Simulation summary

Compound & Space group & experimental value & Theory & Result \\
\hline
Y$_{4}$CTe$_{2}$ & C2/m & - & r2SCAN+rVV10 & shear modulus 43.9 GPa; Young's modulus 109 GPa; Poisson ratio 0.24; density 5.96 g/cm³; hydrostatic bulk modulus 66.8 GPa; universal anisotropy index 0.80 \\
BaAgIn$_{2}$Ga & I4mm & - & DFT (r2SCAN) & permittivity at 633 nm (ε1) -7.1; permittivity at 633 nm (ε2) 18 \\
La$_{8}$CoRh$_{2}$Au & P2/m & - & DFT (r2SCAN) & electrons per atom (filled shells, Rh 4d) 8.3; band centre from the Fermi level (filled shells, Rh 4d) -2.89 eV; electrons per atom (filled shells, Au 5d) 9.5; band centre from the Fermi level (filled shells, Au 5d) -5.28 eV \\
Y$_{3}$Au$_{2}$Cd$_{3}$ & P$\bar{6}$2m & - & DFT (r2SCAN) & electrons per atom (filled shells, Y 4d) 2.3; band centre from the Fermi level (filled shells, Y 4d) -2.19 eV; electrons per atom (filled shells, Au 5d) 9.6; band centre from the Fermi level (filled shells, Au 5d) -5.31 eV; electrons per atom (filled shells, Cd 4d) 9.9; band centre from the Fermi level (filled shells, Cd 4d) -8.98 eV \\
RbAg$_{2}$F$_{6}$ & P4/mmm & - & DFT (r2SCAN) & nearest neighbours (Ag–F) 2.05 Å; nearest neighbours (Rb–F) 2.92 Å \\
ordered W$_{0.5}$Mo$_{0.5}$F$_{3}$ & R$\bar{3}$ & - & hybrid DFT (HSE06) & theoretical band gap 3.2 eV \\
Ba2Pt6AlSi & R-3m & - & DFT (r2SCAN) & theoretical band gap with spin-orbit coupling 0.00 eV \\
ordered Hf$_{0.25}$Zr$_{0.75}$Al$_{2}$ & R3m & - & DFT (r2SCAN) & absorption of a small sphere in water (400 to 700 nm) 11 μm²/μm³; absorption of a small sphere in water (700 to 1350 nm) 3.5 μm²/μm³ \\
La$_{5}$Cu$_{4}$Zn & P4/mmm & - & DFT (r2SCAN) & colour CIELAB (L*) 79; colour CIELAB (a*) -2; colour CIELAB (b*) 0.00; colour CIELAB (C*) 2 \\
CoPt4 & I4/m & - & DFT (r2SCAN) & elastic constant (C16) -21.4 GPa \\
AuSb & Cm & - & DFT (r2SCAN) & mean Bader charge (Au) -0.44 e; mean Bader charge (Sb) 0.44 e \\
MgTiRh2 & P4/mmm & - & DFT (r2SCAN) & field gradient's asymmetry (Rh) 0.00 \\
RbCrV2O7 & P2/c & - & r2SCAN+U & elastic constant (C11) 63.0 GPa; elastic constant (C12) 47.8 GPa; elastic constant (C13) 37.5 GPa; elastic constant (C22) 188 GPa; elastic constant (C23) 49.1 GPa; elastic constant (C33) 226 GPa \\
Ni$_{3}$VO$_{4}$(AsO$_{4}$) & C2/m & - & r2SCAN+U & hole mass (along c) 2.6 m_e; hole mass (along b) 4.1 m_e; hole mass (along a) 42 m_e \\
FePt3Zn & C2/c & - & DFT (r2SCAN) & volume 14 Å³ per atom \\
WTe$_{3}$O$_{12}$ & P$\bar{1}$ & - & DFT (r2SCAN) & hole mass (at 20° from [011]) 2.8 m_e; hole mass (at 9° from [1−11]) 5.0 m_e; hole mass (at 21° from the normal to the bc plane) 5.7 m_e \\
NH$_{4}$CsF$_{2}$ & Pnma & - & DFT (r2SCAN) & nearest neighbours (N–H) 1.03 Å; nearest neighbours (H–F) 1.57 Å; nearest neighbours (Cs–F) 3.02 Å \\
Cu$_{6}$AuAl$_{2}$ & P$\bar{1}$ & - & DFT (r2SCAN) & reflectance (450 nm) 50 %; reflectance (550 nm) 53 %; reflectance (633 nm) 83 %; reflectance (650 nm) 85 % \\
CsAgYBr$_{6}$ & C2 & - & r2SCAN+rVV10 & mean Bader basin volume (Cs) 40.2 Å³; mean Bader basin volume (Ag) 18.4 Å³; mean Bader basin volume (Y) 14.9 Å³; mean Bader basin volume (Br) 40.4 Å³ \\
MgAl$_{2}$O$_{4}$ & Imma & MgAl2O4 (Fd-3m): Poisson's ratio = 0.28 (300 K, isotropic aggregate average, from elastic constants), bulk modulus = 197 GPa (polycrystal, 294 K, impulse excitation); MgAl2O4 (cubic, Fd-3m): shear modulus = 108.5 GPa; MgAl2O4 (spinel, Fd-3m): Young's modulus = 238 GPa (ceramic, 298 K), density = 3.58 g/cm³ (transparent ceramic) & DFT (r2SCAN) & shear modulus 131 GPa; Young's modulus 325 GPa; Poisson ratio 0.24; density 3.64 g/cm³; hydrostatic bulk modulus 211 GPa; universal anisotropy index 0.40 \\
Ba$_{2}$V$_{3}$F$_{10}$ & C2/m & - & r2SCAN+U & bulk modulus 71 GPa \\
Sr4V2O9 & P-3c1 & - & hybrid DFT (HSE06) & theoretical least direct gap 3.52 eV; theoretical band gap with spin-orbit coupling 3.50 eV \\
Pd$_{5}$Pt$_{2}$Zn$_{4}$ & C2/m & - & DFT (r2SCAN) & colour CIELAB (L*) 81; colour CIELAB (a*) 0.00; colour CIELAB (b*) 5; colour CIELAB (C*) 5 \\
Ra$_{5}$Al$_{5}$Pb & P$\bar{6}$m2 & - & DFT (r2SCAN) & mean Bader basin volume (Ra) 37.2 Å³; mean Bader basin volume (Al) 29.7 Å³; mean Bader basin volume (Pb) 65.5 Å³ \\